Simulation summary

formula & space group & case & measured & functional & remark & result \\
\hline
1T-platinum(IV) selenide & - & - & volume 20.18 Å³/atom (diffraction) & rev-vdW-DF2 & - & volume 20.6 A^3/atom \\
GeTiO$_{3}$ & Amm2 & - & - & MACE-MPA-0 (machine-learned potential) & - & formation energy -2.30 eV atom⁻¹ \\
Li$_{3}$NbS$_{2}$Se$_{2}$ & Cmm2 & - & - & r2SCANh & - & theoretical smallest direct gap 3.734 eV \\
Ti$_{2}$V$_{2}$C$_{3}$ & R3m & at 3 GPa & - & r2SCAN & - & theoretical electronic band gap 0.00 eV \\
Cr$_{5}$Co & Cmmm & - & - & r2SCAN & not the ground state; doubtful & magnetic moment per atom 0.48 μB/atom \\
Au$_{4}$Cu$_{3}$Li & I4/mmm & - & - & PBEsol & doubtful & lattice parameter a 3.963 Å; lattice parameter c 14.49 Å \\
Sr$_{2}$MgSn$_{3}$ & Cm & - & - & PET-OMat-S (machine-learned potential) & - & formation energy -0.50 eV atom⁻¹ \\
Bi$_{3}$Se$_{4}$ & R$\bar{3}$m & at 1 GPa & Bi3Se4 (R-3m) at ambient pressure: volume 29.67 Å³/atom (diffraction) & rev-vdW-DF2 & - & volume 28.4 A^3/atom \\
C$_{20}$H$_{10}$N$_{2}$ & P$\bar{1}$ & at 4.5 GPa & - & PET-OMAD-S+D3(BJ) (machine-learned potential) & - & lowest optical-branch frequency at the BZ center (negative for an imaginary mode) 62.35 1/cm \\
Co5B2 & C2/c & - & - & HSE06 & - & electronic density of states near the Fermi level (within about 0.4 eV) 0.236 states/eV per atom; electron spin polarization in an energy window around E$_{F}$ -21.69 %; largest atomic spin magnetic moment 1.931 μ_B \\
Hf$_{2}$FeIn & P4/mmm & - & - & PBEsol & - & formation energy -0.26 eV atom⁻¹ \\
FePt$_{2}$B & Pnma & - & - & r2SCAN & - & electronic density of states near the Fermi level (within about 0.4 eV) 0.499 states/eV per atom; electron spin polarization in an energy window around E$_{F}$ -39.51 %; largest atomic spin magnetic moment 2.983 μ_B \\